Simulation summary

compound, symmetry, system, functional, remark, result, expt.
magnesia, No. 225, (111) in-plane biaxial strain of -1.2%, GGA-PBE, -, electron effective mass 0.33 m_e, -
cubic zinc(II) selenide, -, (001) in-plane biaxial strain of +0.75%, HSE06@PBE, -, calculated band gap 2.30 eV, "unstrained ZnSe (F-43m): band gap 2.67 eV (300 K, direct)"
L12 Pd3La, No. 221, -, PET-OMAD-S (machine-learned potential), without LO-TO splitting, highest zone-center phonon 220 cm-1, -
rock-salt SnTe, Fm-3m, -, PET-OMAD-S (machine-learned potential), -, Poisson's ratio (Hill average) 0.286; longitudinal speed of sound in a polycrystal 3.312 km/s; transverse speed of sound in a polycrystal 1.812 km/s; elastic Debye temperature 191.5 K, "Poisson's ratio 0.267 (isotropic average of measured elastic constants), longitudinal speed of sound 3005 m/s, transverse speed of sound 1838 m/s, Debye temperature 132 K (cubic)"
TiAl, P-3m1, 4 + 4 superlattice, GGA-PBEsol, -, volume 16.5 Å³/atom, -
InBP2, No. 160, -, PET-OMAD-S (machine-learned potential), -, elastic constant C44 44.31 GPa; Poisson's ratio (Hill average) 0.285; Vickers hardness (empirical estimate) 6.654 GPa; longitudinal speed of sound in a polycrystal 5.784 km/s; transverse speed of sound in a polycrystal 3.170 km/s; elastic Debye temperature 403.3 K, -
Heusler AlCu2Zr, -, -, r²SCAN, -, density of states within about 0.2 eV of the Fermi level 0.291 states/eV per atom; mean Fermi velocity 7.691 10⁵ m/s, -
hexagonal close-packed lutecium, -, (0001) in-plane biaxial strain of +1%, r²SCAN, -, "density of states within about 0.2 eV of the Fermi level 1.637 states/eV per atom; mean Fermi velocity 3.062 10⁵ m/s; Drude plasma energy (mean over directions) 4.080 eV; Drude plasma energy (in the basal plane) 3.433 eV; Drude plasma energy (along c) 5.135 eV; resistivity times mean free path, ρλ (mean over directions) 10.21 10⁻¹⁶ Ω m²", -